HfZr3S8 (P-4m2) by HSE06@PBE => computed band gap 1.94 eV
wurtzite SiGe (P63mc) by GGA-PBEsol => formation energy 0.04 eV/atom
Mg2SnGeO6 (R3) by rigid-ion Morse (force field) => bulk modulus 165 GPa
KNi2In9 (P6/mmm) by GGA-PBE => formation energy -0.13 eV/atom
InGa7P5As3 (Cm), +2% [010] uniaxial strain by GFN1-xTB (tight binding) => energy relative to the unstrained cell 2.525 meV/atom, uniaxial stress, positive in tension 1.737 GPa
BP (P-6m2) by r²SCAN => electron effective mass 0.34 m_e [lab value: BP (zincblende, F-43m): electron mass 0.67 m_e (300 K)]
GaAlSb2 (Pm) by GGA-PBEsol => shortest distance from Ga to its first shell of neighbours 2.643 Å, longest distance from Ga to its first shell of neighbours 2.658 Å
NbMo2CN2 (P-6m2) by LDA (remark: doubtful: it includes the strain energy of another functional's geometry) => formation energy -1.06 eV/atom
MoSi7C8 (R3m), at p = 4 GPa by GGA-PBE => change in volume -1.800 %
LuAlO3 (R3c) by PBE+D3(BJ) => volume 10.2 Å³/atom
sphalerite-type CdTe, +3.6% [001] uniaxial strain by GGA-PBEsol => computed smallest direct gap 0.585 eV [lab value: unstrained CdTe (F-43m): band gap 1.44 eV]
Ga2AlN3 (R3) by PET-MAD-S 1.6 (machine-learned potential) => volume 11.1 Å³/atom
Hf2TiSiO8 (I-4m2) by r²SCAN (remark: doubtful: it includes the strain energy of another functional's geometry) => formation energy -3.51 eV/atom
Cd3HgSe4 (P-43m) by LDA (remark: doubtful) => longitudinal speed of sound in a polycrystal 3.422 km/s, transverse speed of sound in a polycrystal 1.488 km/s, elastic Debye temperature 165.4 K
BaLi2 (P6/mmm) by GGA-PBE => volume 37.6 Å³/atom
BaCaMn2O6 (P-6m2) by GGA-PBE (remark: doubtful: the gap is so narrow that the bands may be inverted) => electron effective mass 0.80 m_e
RbAu (Pm-3m) by r²SCAN => bulk modulus 16 GPa
Fe2CoNi (Pmmm), -0.5% [010] uniaxial strain by LAK => magnetic moment 2.01 μB/atom
BaFe2PbO6 (P4/mmm) by GGA-PBE => volume 12.1 Å³/atom
InGa4AlAs6 (P3m1) by SevenNet-l3i5 (machine-learned potential) => elastic constant C44 23.90 GPa, Poisson's ratio (Hill average) 0.286, Vickers hardness (empirical estimate) 4.155 GPa, longitudinal speed of sound in a polycrystal 4.346 km/s, transverse speed of sound in a polycrystal 2.378 km/s, elastic Debye temperature 270.9 K
spinel MnTi2O4, +0.5% [110] uniaxial strain by GGA-PBEsol => density of states within about 0.4 eV of the Fermi level 0.533 states/eV per atom, spin polarisation near the Fermi level -31.36 %, largest spin moment on one atom 3.595 μB, energy relative to the unstrained cell 0.115 meV/atom, uniaxial stress, positive in tension 0.698 GPa
Fe2Co4ZnSi (R-3m) by GGA-PBE (remark: doubtful) => density of states within about 0.2 eV of the Fermi level 0.250 states/eV per atom, spin polarisation near the Fermi level 72.78 %
CrAs2P2 (P21/c) by GGA-PBE => formation energy -0.09 eV/atom
lonsdaleite Ge, (0001) plane strained biaxially by +0.75% by GGA-PBEsol => energy relative to the unstrained cell 1.176 meV/atom, mean in-plane stress, positive in tension 1.131 GPa